Calculated properties

Within r2SCAN+rVV10, HfTa2Mn3(110) (space group No. 123) (8.6 Å thick) is found to have a near-E_F spin polarization of -49.56 % and a largest single-site spin moment (m_max) of 3.052 Bohr magnetons. CuPtF6 (space group No. 2) was studied in r²SCAN, where its a equals 4.903 Å, its b-axis length equals 4.914 Å and its c equals 9.616 Å. Experimentally, it has a = 4.952, b = 4.985, c = 9.624 Å (single crystal, X-ray diffraction, on the paper's own axes). Within PBEsol, ScTi2Co3(101) (space group No. 123) (11.3 Å thick) is found to have a theoretical energy gap of 0.00 eV. Within HSE06+D3(BJ), VSn3Se8 (space group No. 164) is found to have a largest single-site spin moment (m_max) of 1.853 Bohr magnetons. Within r²SCAN, a Fe substitutional on Ru (Fe_Ru) in V2Ru (space group No. 139) (1 out of 9) is found to have an a of 2.951 Å, a c of 9.005 Å, a ⟨d_NN⟩ (dopant site, 8-fold coordination) of 2.557 Å and a ΔV_atom/V_atom of -0.893 %. Within HSE06, Ta2Ge (space group No. 140) is found to have a D(E) averaged from about 0.4 eV below to about 0.4 eV above E_F of 0.453 states/eV per atom. A P substitutional on Se (PSe) (site 3 of 3) in Sc6BSe5 (space group No. 12) (1 out of 15) was studied in r²SCAN, where its a equals 6.627 Å, its b-axis length equals 11.41 Å, its c equals 6.575 Å, its ⟨d_NN⟩ (dopant site, 6-fold coordination) equals 2.675 Å and its ΔV_atom/V_atom equals -0.613 %. The (110) surface of CaCuAs (space group I41md) (5.8 Å film) was studied in LDA (remark: doubtful: it includes the strain energy of another functional's geometry), where its surface energy per unit area equals 1.08 J/m^2. Within MACE-MPA-0 (machine-learned potential), PdCu2Ag6 (space group Immm) is found to have a heat of formation of 0.03 eV atom⁻¹. Within PBEsol, MoRhCo2(11-20) (space group No. 156) (6.6 Å thick) is found to have a net magnetization of 0.82 Bohr magnetons per atom. Ti2NbCN2 (space group No. 107) was studied in WC, where its theoretical energy gap equals 0.00 eV. Within PBEsol, V2Fe(11-20) (space group No. 164) (8.1 Å thick) is found to have a D(E) averaged from about 0.2 eV below to about 0.2 eV above E_F of 1.103 states/eV per atom. MoNi5(100) (space group No. 65) (3.6 Å thick) was studied in vdW-DF-C09, where its theoretical energy gap equals 0.00 eV. Within rVV10, ErSCl (space group No. 59) is found to have a largest single-site spin moment (m_max) of 2.829 Bohr magnetons. Within HSE06, a neutral As-on-Sn antisite in Cd2Sn2AsSb3 (space group C2) (32-atom cell, from the pure elements) (remark: doubtful: it includes the strain energy of another functional's geometry) is found to have a ΔE_f of 1.04 eV. Si substituting for C (site 6 of 7) in Ta4Nb2VC7 (space group R3m) (4.76% Si) was studied in GAM, where its D(E) averaged from about 0.4 eV below to about 0.4 eV above E_F equals 0.385 states/eV per atom. Within mBEEF, AuAg4Al(100) (space group No. 65) (7.8 Å thick) is found to have a D(E) averaged from about 0.2 eV below to about 0.2 eV above E_F of 0.370 states/eV per atom. CaY4Rh5(110) (space group No. 123) (9.6 Å thick) was studied in HSE06, where its D(E) averaged from about 0.2 eV below to about 0.2 eV above E_F equals 0.422 states/eV per atom. Within rVV10, a Ga substitutional on Co (GaCo) in inverse Heusler Fe2CoGe (1 out of 8) (remark: doubtful: it includes the strain energy of another functional's geometry) is found to have a substitution energy of 1.46 eV. Within PBEsol, an As substitutional on N (AsN) (next to 4 Ta) in ZrTa2N4 (space group No. 63) (x_As = 4.17%) (remark: doubtful: the cells may differ in a second way, such as a distortion that only some of them made, so their differences needn't come from the stated change) is found to have a D(E) averaged from about 0.4 eV below to about 0.4 eV above E_F of 0.288 states/eV per atom. Within HSE06, double perovskite Y2CoMnO6(010) (11.1 Å thick) is found to have a largest single-site spin moment (m_max) of 2.842 Bohr magnetons. Nb3Ta2N5 (space group No. 8) was studied in rev-vdW-DF2, where its D(E) averaged from about 0.4 eV below to about 0.4 eV above E_F equals 0.132 states/eV per atom. MgCd2Te3 (space group No. 9) was studied in HSE06, where its theoretical largest spacing between adjacent energy levels near the Fermi level equals 2.080 eV and its theoretical occupied-unoccupied gap equals 2.080 eV. Within PET-OMat-S (machine-learned potential), Ga4Al3In3P4Sb6 (space group No. 8) is found to have a compression modulus of 51 GPa. Within PBEsol+SOC, a neutral Sb-on-Ru antisite (SbRu) in half-Heusler HfRuSb (24-site supercell, all Δμ = 0 relative to the elemental phases) is found to have a ΔE_f of 0.79 eV. Sr2LiPd4Sb3 (space group No. 115) was studied in TM, where its D(E) averaged from about 0.4 eV below to about 0.4 eV above E_F equals 0.451 states/eV per atom. Within r2SCAN+rVV10, TiNiSi2(100) (space group No. 129) (10.7 Å thick) is found to have a surface energy per unit area of 2.41 J/m^2. Within HSE06, a neutral Mo-on-Ti antisite (MoTi) (site 3 of 3) in Ti5MoZn4 (space group No. 123) (supercell size: 40 atoms) is found to have a D(E) averaged from about 0.4 eV below to about 0.4 eV above E_F of 0.495 states/eV per atom. Within r²SCAN, Cr3N (space group No. 182) is found to have a D(E) averaged from about 0.2 eV below to about 0.2 eV above E_F of 0.891 states/eV per atom. Within PBEsol, a Sb substitutional on Pb (SbPb) in Pb2Ti3O8 (space group No. 2) (1 out of 4) is found to have a total magnetic moment per cell of 0.926 Bohr magnetons and a largest single-site spin moment (m_max) of 0.166 Bohr magnetons. YZrGe (space group No. 139) was studied in r²SCAN, where its a equals 4.153 Å, its c equals 15.96 Å, its density equals 6.098 g/cm^3, its mean nearest-neighbour distance equals 2.971 Å and its smallest interatomic separation equals 2.937 Å. Hf3SnS4Se2Te2 (space group No. 8) was studied in r2SCAN+D3(BJ), where its atomic volume equals 25.8 Å3/atom.